Calculated properties

- Ni$_{11}$Si$_{5}$ in Pm$\bar{3}$m, #221: HISS density of states N(E) averaged over approximately E$_{F}$ ± 0.4 eV 0.315 states/eV per atom
- NiCuAg in Imma, #74, at p = 4.5 GPa: HSE06 hybrid DFT cell volume per atom 13.0 A^3/atom
- BaCoF$_{6}$ in R$\bar{3}$m, #166: PET-OMat-S (machine-learned potential) (remark: without LO-TO splitting) ω$_{max}$(Γ) 571 cm⁻¹
- NbWNi$_{2}$Rh$_{2}$ in Imm2, #44: HSEsol calculated energy gap 0.00 eV
- BaAg$_{2}$Pd in Cmcm, #63: PET-OMat-S (machine-learned potential) cell volume per atom 25.7 A^3/atom
- Nb$_{2}$WGe$_{2}$ in P4/mbm, #127: r2SCAN meta-GGA cell volume per atom 16.2 A^3/atom
- ZrNbSi$_{2}$Bi$_{2}$ in P4mm, #99, uniaxial [001] strain of -1.2%: r2SCAN meta-GGA cell volume per atom 20.4 A^3/atom
- CrSn2O6 in P42/mnm, -0.8% uniaxial strain along [110]: HSE06 hybrid DFT maximum site-projected spin moment 2.061 μ_B
- U2Ti in P6/mmm: r2SCAN meta-GGA density of states N(E) averaged over approximately E$_{F}$ ± 0.2 eV 1.345 states/eV per atom, mean Fermi speed 2.377 10⁵ m/s
- hexagonal strontium nickelate, (11$\bar{2}$0) biaxial strain, ε = +1.6%: HSE06 hybrid DFT cell volume per atom 12.2 A^3/atom
- Au4NiCd in P4/mmm: MACE-MPA-0 (machine-learned potential) minimum optical phonon frequency ω$_{min}$ at the Γ point (imaginary modes negative) 45.07 cm⁻¹
- Na$_{2}$Au$_{2}$SeS$_{5}$ in C2, #5: OFR2 calculated energy gap 1.46 eV
- CaPtO3 in Cmcm: WC calculated energy gap 1.12 eV
- InGa$_{3}$N$_{4}$ in Pmm2, #25: PBEsol+D3(BJ) cell volume per atom 12.5 A^3/atom
- Ce$_{2}$CuRuSi$_{2}$ in P$\bar{4}$m2, #115, (001) biaxial strain, ε = -1.5%: DFT (PBEsol) lattice parameter a 3.996 Å, length of lattice vector c 6.837 Å, crystallographic density D$_{x}$ 7.622 g/cm^3, mean distance to the closest neighbouring atom 2.614 Å, min. Si–1NN distance 2.426 Å, longest Si–neighbour distance in the first coordination sphere 2.426 Å
- H$_{2}$Ca$_{2}$O$_{3}$ in P$\bar{3}$m1, #164: r²SCAN+rVV10 median energy of optical excitations 10.44 eV
- In$_{4}$GaN$_{5}$ in I$\bar{4}$, #82, +2.4% equibiaxial strain in (001), other strain components zero: rev-vdW-DF2 calculated energy gap 0.00 eV; vs measured: Ga0.2In0.8N (alloy, P63mc): band gap 0.98 eV (film, 10 K, photoluminescence)
- In$_{3}$Se$_{2}$S in P3m1, #156, at p = 3 GPa: r²SCAN+D3(BJ) C$_{33}$ 72.05 GPa, C$_{44}$ 19.01 GPa, Poisson's ratio (Hill) 0.304
- copper metavanadate (CuV$_{2}$O$_{6}$) in P$\bar{1}$, #2, (001) biaxial strain, ε = -2.4%: DFT (PBEsol) cell volume per atom 12.3 A^3/atom
- cesium bismuthide (Cs$_{3}$Bi) in P6$_{3}$/mmc, #194: HSE06 hybrid DFT calculated energy gap 0.27 eV; vs measured: Cs3Bi (β, Fm-3m): band gap 0.55 eV
- BaHfSb2O8 in C2/m: HSE06 hybrid DFT E$_{form}$ -2.17 eV per atom
- Zr$_{3}$Nb$_{3}$Ge$_{2}$Si in P$\bar{6}$2m, #189: DFT (PBEsol) spectral reflectance at 589 nm 58.35 %, n(589 nm) 3.386, optical constant k at λ = 589 nm 3.644, n(193 nm) 1.940, optical constant k at λ = 193 nm 2.116
- Co$_{7}$Ag in P$\bar{6}$m2, #187, uniaxial [11$\bar{2}$0] strain of -1.2%: DFT (PBEsol) total magnetic moment per atom 1.41 μB/atom
- CoPdNi in Imm2, #44, +1.6% equibiaxial strain in (001), other strain components zero: EAM (force field) ΔE vs. the undeformed cell 6.922 meV atom⁻¹, mean in-plane stress σ$_{∥}$ (positive = tensile) 5.343 GPa